Ag (I4/mmm, No. 139) | PBE | density of states within about 0.4 eV of the Fermi level: 0.282 states/eV per atom
TaPtS$_{4}$ (P2/m, No. 10) | r2SCAN | density of states within about 0.2 eV of the Fermi level: 0.570 states/eV per atom
cubic perovskite SrNbO$_{3}$, -3% [001] uniaxial strain | PBE | density of states within about 0.2 eV of the Fermi level: 0.228 states/eV per atom
Ta2W3VC6 (Cm), -3% biaxial strain in the (010) plane, other dimensions held | r2SCAN | computed band gap: 0.0 eV
SnGe$_{3}$Se$_{4}$ (C2/m, No. 12), biaxially strained by +0.5% in the (001) plane | r2SCAN | energy relative to the unstrained cell: 0.336 meV/atom | mean in-plane stress, positive in tension: 0.520 GPa
Hf$_{3}$SnS$_{8}$ (P2/m, No. 10) | PBE+D3(BJ) | mean distance from the Sn site to its 6 nearest neighbours: 2.577 Å
TaNbO$_{4}$ (Cmmm, No. 65), pressurized to 5 GPa | LAK | density of states within about 0.2 eV of the Fermi level: 0.445 states/eV per atom
TiMo$_{2}$NiSi$_{4}$ (Pm, No. 6) | rev-vdW-DF2 (remark: doubtful: it includes the strain energy of another functional's geometry) | formation energy: -0.4 eV/atom
TiTaW$_{2}$ (P$\bar{3}$m1, No. 164), +2% [11$\bar{2}$0] uniaxial strain | PBEsol | density of states within about 0.4 eV of the Fermi level: 1.001 states/eV per atom | energy relative to the unstrained cell: 3.744 meV/atom | uniaxial stress, positive in tension: 3.824 GPa
zincite (ZnO) | GW (G₀W₀@PBEsol) | computed smallest direct gap: 2.049 eV [observed: band gap = 3.4 eV (0 K)]
PbAl$_{2}$ZrO$_{6}$ (I$\bar{4}$2m, No. 121), pressurized to 10 GPa | revTPSS | computed band gap: 1.7 eV
HfC (R3m, No. 160) | PBEsol | formation energy: -0.3 eV/atom [observed: HfC (Fm-3m): formation enthalpy = -208 kJ/mol (298 K)]
Na$_{3}$VF$_{8}$ (Cmcm, No. 63) | PBE+U | magnetic moment: 0.0 μB/atom
HfSiO$_{4}$ (Cmmm, No. 65), ε$_{biax}$ = +2.4% in the (001) plane, all other strains zero | PBE (remark: without LO-TO splitting) | highest zone-center phonon: 769 cm-1 [observed: unstrained HfSiO4 (I41/amd): highest zone-centre phonon = 1018 cm⁻¹ (Raman spectroscopy)]
baddeleyite-type TaNO, +2% [100] uniaxial strain | PBE | electron effective mass: 1.04 m_e
LiSbTe$_{2}$ (Imma, No. 74) | PET-OMat-S (machine-learned potential) | shear modulus (Hill average): 20.17 GPa | Young's modulus (Hill average): 52.07 GPa | highest zone-centre vibration of the computed cell: 222.7 cm⁻¹ | energy relative to the R-3m order: 24.11 meV/atom | Poisson's ratio (Hill average): 0.291 | longitudinal speed of sound in a polycrystal: 3.499 km/s
PtAgRhAl (Pmmm, No. 47) | SCAN | density of states within about 0.2 eV of the Fermi level: 0.746 states/eV per atom | mean Fermi velocity: 3.625 10⁵ m/s
AlBN$_{2}$, 2D form | PBE0@PBE | computed smallest direct gap: 5.362 eV
rock salt CuCl | r2SCAN (remark: doubtful: it includes the strain energy of another functional's geometry) | energy relative to the wurtzite structure: 111.9 meV/atom
IrCoNiSi$_{6}$ (I4mm, No. 107), pressurized to 6 GPa | PBE | change in volume: -3.413 %
HgMg$_{4}$S$_{3}$Se$_{2}$ (R3m, No. 160) | PBEsol | density: 3.743 g/cm³ | mean distance to the nearest neighbour: 2.486 Å | lattice constant a: 4.108 Å | lattice constant c: 50.25 Å | mean distance from the Mg site to its 4 nearest neighbours: 2.499 Å
Pt2Ni2GeSi3 (Pm), +1.2% uniaxial strain along [001] | PBE | lattice constant a: 5.452 Å | lattice constant b: 3.477 Å | lattice constant c: 5.989 Å | density: 9.717 g/cm³ | mean distance to the nearest neighbour: 2.373 Å | shortest distance from Ni to its first shell of neighbours: 2.315 Å
Ni$_{2}$Al$_{5}$ (P6$_{3}$/mmc, No. 194) | r2SCAN | density of states within about 0.4 eV of the Fermi level: 0.337 states/eV per atom
LiMgBi (P4/nmm, No. 129) | r2SCAN | elastic constant C33: 65.09 GPa | elastic constant C44: 29.82 GPa
PbCaSn$_{2}$O$_{6}$ (I$\bar{4}$2m, No. 121) | SCAN | electron effective mass: 0.39 m_e
CsCl-type RuSi (Pm-3m) | PBEsol | transverse speed of sound in a polycrystal: 3.723 km/s | elastic Debye temperature: 536.7 K
Tl$_{2}$FeCrF$_{7}$ (Imma, No. 74) | PBE+U | magnetic moment: 0.6 μB/atom
La4AgHgCu2Sb8 (I-42m) | PBE | lattice constant a: 6.293 Å | lattice constant c: 21.33 Å | density: 7.728 g/cm³ | mean distance to the nearest neighbour: 3.026 Å | shortest distance from Cu to its first shell of neighbours: 2.848 Å | longest distance from Cu to its first shell of neighbours: 3.555 Å
CdMnPI (Cm, No. 8) | PBEsol | volume: 24 Å³/atom
ZnSnO2 (P4mm) | rev-vdW-DF2 | formation energy: -1.3 eV/atom
ScAlO3 (I4/mcm), at 8 GPa | PBEsol | volume: 9 Å³/atom [observed: ScAlO3 (Pnma) at ambient pressure: volume = 9.30 Å³/atom (diffraction)]
B-Ta$_{2}$O$_{5}$, biaxially strained by -1.2% in the (001) plane | SevenNet-0 (machine-learned potential) | energy relative to the unstrained cell: 2.510 meV/atom | mean in-plane stress, positive in tension: -2.728 GPa